DFT results

## tetradymite-type Sb$_{2}$SeTe$_{2}$ [R$\bar{3}$m], at 3 GPa
PBEsol+D3(BJ)-ATM results
remark: without LO-TO splitting
top optical phonon: 188 cm-1
expt.: Sb2SeTe2 (rhombohedral tetradymite-type, R-3m) at ambient pressure: highest zone-centre phonon 168 cm⁻¹ (300 K, polarised micro-Raman)

## orthorhombic tridymite (SiO2) [C2221]
r2SCAN results
remark: without LO-TO splitting
top optical phonon: 1259 cm-1
expt.: SiO2 (rutile (stishovite), P42/mnm): highest zone-centre phonon 967 cm⁻¹ (Raman scattering)

## AgPS [Pnma], +2.4% biaxial strain in the (001) plane, other dimensions held
PBEsol results
remark: without LO-TO splitting
top optical phonon: 483 cm-1

## Pd$_{3}$Ag [Pm$\bar{3}$m]
EAM (force field) results
remark: without LO-TO splitting
top optical phonon: 206 cm-1